At the HSE06 level, Ag3 Cu1 S2 in I41/a (remark: doubtful: it includes the strain energy of another functional's geometry) shows a formation energy of -0.17 eV/atom.

At the HSE06 level, Ta2Al in I4/mmm shows a formation energy of -0.17 eV/atom. Experiment gives Ta2Al (P42/mnm) a formation enthalpy of -0.118 eV/atom (298 K, Knudsen effusion mass spectrometry).

According to PBEsol, B1 In5 Sb6 in C222 has a formation energy of 0.07 eV/atom.

According to r2SCAN, Co1 Ge4 Pd1 Pt6 in Pm (remark: doubtful: it includes the strain energy of another functional's geometry) has a formation energy of -0.30 eV/atom.

According to MS0, In6 S1 Te2 in C2/m (remark: doubtful: it includes the strain energy of another functional's geometry) has a formation energy of -0.19 eV/atom.

At the HSE06 level, YAu2Al in Fm-3m shows a formation energy of -0.75 eV/atom.

According to PBEsol, Al2 La1 Mg1 Pt2 in P-3m1 has a formation energy of -0.92 eV/atom.

According to SG4, SnPb2Si13 in P-42m has a formation energy of 0.20 eV/atom.

According to SevenNet-0 (machine-learned potential), C4 O1 Zr8 in P-4m2 has a formation energy of -0.95 eV/atom.

According to vdW-DF-cx, C26H12Te8 in P-1 (remark: doubtful: it includes the strain energy of another functional's geometry) has a formation energy of 0.37 eV/atom.

At the OFR2 level, Pd1 Sb1 Sr1 in P63/mmc shows a formation energy of -0.93 eV/atom.

At the r2SCAN+D3(BJ) level, As3SbSTe5 in R3m shows a formation energy of 0.00 eV/atom.

According to PET-OMat-S (machine-learned potential), Mn2CuC in R-3m has a formation energy of 0.02 eV/atom.

According to r2SCAN, CsIrS2 in R3m has a formation energy of -0.82 eV/atom.

At the HSE06 level, Ge3 O8 Sr2 in C2/m shows a formation energy of -2.22 eV/atom.

According to r2SCAN+D3(BJ), Pt2 S3 Se3 Sn1 in P3m1 has a formation energy of -0.45 eV/atom.

According to HSE06, Nb1 Ni2 in I4/mmm has a formation energy of -0.22 eV/atom.

According to MACE-MPA-0+D3(BJ) (machine-learned potential), O2 S2 Sb4 Se1 Te1 in P-1 (P-1 configuration, 67% heteroatomic pairs) has a formation energy of -0.69 eV/atom.

According to PBEsol+D3, Ba1 S6 Sn1 Sr4 in C2/m (remark: doubtful: it includes the strain energy of another functional's geometry) has a formation energy of -2.10 eV/atom.

At the LDA level, Al1 O6 Sr2 Ta1 in P4/mmm (initial symmetry P4/mmm, configuration 2) (remark: doubtful: it includes the strain energy of another functional's geometry) shows a formation energy of -3.46 eV/atom.

At the r2SCAN+D3(BJ) level, S2 Ti1 in P63/mmc shows a formation energy of -1.41 eV/atom. As measured, S2 Ti1 (P-3m1) has a formation enthalpy of -426.9 kJ/mol, or -1.475 eV/atom (powder, combustion calorimetry).

According to HSE06, N8 Ta5 V3 in Amm2 has a formation energy of -1.20 eV/atom.

According to optB88-vdW, In2 Ta1 Zn1 in P4/mmm (remark: doubtful: it includes the strain energy of another functional's geometry) has a formation energy of 0.29 eV/atom.

According to PET-OMat-S (machine-learned potential), As1 Se1 U1 in P4/nmm has a formation energy of -0.96 eV/atom.